Computed values

hcp Ni (P63/mmc), +1.5% uniaxial strain along [0001] by MEAM (force field) => volume 11.0 Å³/atom [lab value: unstrained Ni (Fm-3m): volume 10.94 Å³/atom (diffraction)]
OsN3O3Br (P63mc) by EV93 (remark: doubtful) => mean electronic relative permittivity 3.066, long-wavelength refractive index (mean over directions) 1.751
CoCu₁₁ (C2/m, No. 12), (010) in-plane biaxial strain of +4.5% by DFT-HSE06 => calculated band gap 0.00 eV
TiFeNiZn (F4̄3m, No. 216) by DFT-PBEsol => formation energy -0.31 eV/atom
Hg₂ZnTe₃ (Immm, No. 71), fixed Cd₂ZnTe₃ cell by OFR2 => density of states within about 0.2 eV of the Fermi level 0.563 states/eV per atom
Cu₂ZnGeTe₄ (I4̄, No. 82), P = 6 GPa by DFT-HSE06 => calculated band gap 0.66 eV
Pb2FeTaO6 (Pmm2), -1% uniaxial strain along [001] by MACE-MPA-0 (machine-learned potential) (remark: not the ground state) => volume 13.5 Å³/atom
Mg₂NbSb₃ (Cmcm, No. 63) by PBEsol+DMFT => largest lasting moment of a d shell in the paramagnet 0.197 μB, largest instantaneous moment of a d shell 1.802 μB, mass enhancement of the quasiparticles 1.096
La₄FeCuCo₂Ge₈ (Cm, No. 8), P = 2.5 GPa by DFT-PBEsol => volume 18.5 Å³/atom
PbHg2ZnTe4 (P-4m2) by r2SCAN+rVV10+SOC => formation energy -0.21 eV/atom
InB4PSb4 (I-4) by DFT-HSE06 => volume 18.8 Å³/atom
Cs₂NaCoC₆N₆ (Fm3̄m, No. 225), (001) in-plane biaxial strain of +1.2% by DFT-PBEsol => calculated smallest direct gap 4.457 eV
C5H8F4N2O (C2/c) by r2SCAN+rVV10 => lattice constant a 10.02 Å, lattice constant b 10.47 Å, lattice constant c 6.723 Å, density 1.848 g/cm³, mean distance to the nearest neighbour 1.229 Å, β of the conventional cell 106.3 ° [lab value: a = 10.33, b = 10.607, c = 6.864 Å (93 K, on the paper's own axes)]
CdScAu (P6̄2m, No. 189) by DFT-HSE06 => formation energy -0.59 eV/atom
MgPb₃Se₄ (P4̄3m, No. 215) by DFT-PBEsol (remark: doubtful) => electron effective mass 0.54 m_e
TiSiC₂ (P4̄m2, No. 115) by DFT-r2SCAN => hole mass (harmonic mean over directions) 1.236 m_e
Co2NiAg3 (P3m1) by OFR2 => density of states within about 0.2 eV of the Fermi level 0.873 states/eV per atom, spin polarisation near the Fermi level -64.89 %, largest spin moment on one atom 1.858 μB
Pt₂Cu₄Al (C2/m, No. 12), fixed Co₂Cu₄Al cell by DFT-PBEsol => mean distance to the nearest neighbour 2.411 Å, mean distance from the Pt site to its 12 nearest neighbours 2.560 Å
Cd₃Be₂S₅ (Imm2, No. 44) by DFT-HSE06 => calculated smallest direct gap 2.916 eV
CoPt₂Pd (P4/mmm, No. 123) by PET-OMat-S (machine-learned potential) => volume 14.4 Å³/atom
Fe2Ni9Si (P4/mmm) by DFT-HSE06 => density of states within about 0.4 eV of the Fermi level 0.234 states/eV per atom, spin polarisation near the Fermi level 12.18 %, largest spin moment on one atom 3.559 μB
Y₂AsSb (P3̄m1, No. 164) by DFT-r2SCAN => formation energy -1.54 eV/atom
Sr₂MnBr₆ (R3̄, No. 148) by r2SCAN+rVV10 => formation energy -2.17 eV/atom
Sr4Ni3PdIn4 (Pm) by DFT-r2SCAN => volume 23.7 Å³/atom
HfMoS2Te2 (P-6m2) by SOGGA => calculated band gap 0.00 eV
Sr₃Ag₂Zn₂Sb₄ (P3̄m1, No. 164) by M06-SX => calculated band gap 0.00 eV
Y₃ScO₆ (R3̄, No. 148), ε_[0001] = +1.5%, uniaxial by DFT-HSE06 => calculated smallest direct gap 6.141 eV, energy relative to the unstrained cell 1.288 meV/atom, uniaxial stress, positive in tension 2.084 GPa
Hf₃Br₂Cl₄ (P3m1, No. 156), (0001) in-plane biaxial strain of -0.75% by HSE06+D3 => calculated smallest direct gap 2.118 eV, hole mass (harmonic mean over directions) 0.517 m_e, energy relative to the unstrained cell 1.582 meV/atom, mean in-plane stress, positive in tension -1.372 GPa
CaCoNiSi₂ (I4̄m2, No. 119) by PET-OMat-S (machine-learned potential) (remark: without LO-TO splitting) => highest zone-center phonon 360 cm-1
SiTe₂ (P6₃/mmc, No. 194) by BEEF-vdW => volume 27.3 Å³/atom
NiF₃ (R3̄, No. 148) by vdW-DF2 => calculated band gap 0.18 eV
hexagonal-diamond Ge (P6₃/mmc, No. 194), (112̄0) in-plane biaxial strain of +3% by DFT (LDA) => volume 23.4 Å³/atom [lab value: unstrained Ge (Fd-3m): volume 22.63 Å³/atom (diffraction)]